{"formula": "Mo2Ru3RhSi2", "sg": "I4mm, tetragonal", "xc": "PET-OMat-S (machine-learned potential)", "elastic-constant Debye temperature TD [K]": 502.9}
{"formula": "In3AlN3Sb", "sg": "P3m1, trigonal", "xc": "DFT-PBEsol", "single-crystal elastic constant C33 [GPa]": 156.0, "single-crystal elastic constant C44 [GPa]": 25.87, "VRH Poisson's ratio": 0.350, "longitudinal wave speed cL in a polycrystal [km s⁻¹]": 4.760, "vt (polycrystal) [km s⁻¹]": 2.285, "elastic-constant Debye temperature TD [K]": 291.4}
{"formula": "Pb3Ta2O8", "sg": "R-3m, rhombohedral", "xc": "hybrid DFT (HSE06)", "lowest zone-centre optic mode frequency (negative when imaginary) [cm⁻¹]": -49.14}
{"formula": "AgAuS2", "sg": "C2/m", "case": "+1% uniaxial strain along [100]", "xc": "rVV10", "lowest zone-centre optic mode frequency (negative when imaginary) [cm⁻¹]": 48.19}
{"formula": "MgGeO3 (magnesium metagermanate)", "sg": "Pmma, orthorhombic", "xc": "DD-RSH-CAM", "theoretical minimum vertical band gap [eV]": 6.011, "experimental value": "MgGeO3 (Pbca): optical gap 5.68 eV (polycrystal, 295 K, diffuse reflectance)"}
{"formula": "BaSbAsO6", "sg": "P312, trigonal", "case": "under an applied pressure of 16 GPa", "xc": "DFT-PBEsol", "lowest zone-centre optic mode frequency (negative when imaginary) [cm⁻¹]": 95.84}
{"formula": "Hf4CuZn", "sg": "P4/mmm, tetragonal", "xc": "DFT (r2SCAN)", "remark": "without LO-TO splitting", "highest optical phonon frequency at Γ [cm⁻¹]": 173}
{"formula": "NaRhS2", "sg": "R-3m, rhombohedral", "xc": "HISS", "atomic volume [A^3/atom]": 17.5}